Simulation summary

Q: What does HISS give for C<sub>3</sub>La<sub>4</sub> in No. 220?
A: The computed band gap is 0.93 eV.

Task: estimate the TM result for gallium orthotantalate in No. 216.
Answer: volume 25.4 Å³ per atom

Task: estimate the rVV10 result for CaMgVI6 in P312.
Answer: volume 35.7 Å³ per atom

Task: estimate the r2SCANh result for zinc-blende GaAs in F-43m.
Answer: volume 22.5 Å³ per atom
In the lab, it shows a volume of 22.59 Å³/atom (diffraction).

Q: What does GGA-PBEsol give for CsRb2BiF6 in R3?
A: The static dielectric constant is 6.8.

Q: What does LDA give for CaCrF<sub>6</sub> in No. 166 (with the lattice vectors of SrCrF<sub>6</sub>)?
A: The density of states within about 0.2 eV of the Fermi level is 0.875 states/eV per atom, the spin polarisation near the Fermi level is 100 % and the largest spin moment on one atom is 1.873 μB.

Task: estimate the HSE06 result for AgGeInSe<sub>4</sub> in No. 82.
Answer: volume 27.0 Å³ per atom

Task: estimate the MS-B86bl result for CrB-type GeY.
Answer: density of states within about 0.2 eV of the Fermi level 0.480 states/eV per atom and mean Fermi velocity 4.788 10⁵ m/s

Q: What does MGGAC give for Ag<sub>2</sub>S<sub>4</sub>SiSr in No. 23 (remark: doubtful)?
A: The electron effective mass is 0.55 electron masses.

Task: estimate the GGA-PBEsol result for CdHg3ZnSe5 in Imm2 (at 4 GPa).
Answer: volume 25.6 Å³ per atom

Task: estimate the DD-RSH-CAM result for CdS<sub>3</sub>TeZn<sub>3</sub> in No. 156 (external pressure of 1 GPa).
Answer: computed band gap 1.58 eV

Task: estimate the r²SCAN result for Al<sub>2</sub>Co<sub>3</sub>W in No. 123 (+1.5% (001) biaxial strain).
Answer: volume 11.9 Å³ per atom

Q: What does HSE06 give for δ-tungsten mononitride ([0001], [1-100] shear strain component = +0.75%)?
A: The computed band gap is 0.00 eV.

Q: What does TASK give for Ba<sub>2</sub>S<sub>5</sub>Sb<sub>2</sub> in No. 14 (remark: doubtful)?
A: The electron effective mass is 0.73 electron masses.

Task: estimate the LDA result for BaIrO<sub>6</sub>Rh in No. 149 ([0001] axis strained by +1%, remaining dimensions unchanged).
Answer: density of states within about 0.2 eV of the Fermi level 0.679 states/eV per atom, energy relative to the unstrained cell 0.446 meV/atom and uniaxial stress, positive in tension 0.913 GPa

Q: What does r2SCAN+rVV10 give for Au<sub>2</sub>Nb<sub>3</sub> in No. 139 (-1.2% (001) biaxial strain)?
A: The density of states within about 0.2 eV of the Fermi level is 0.660 states/eV per atom.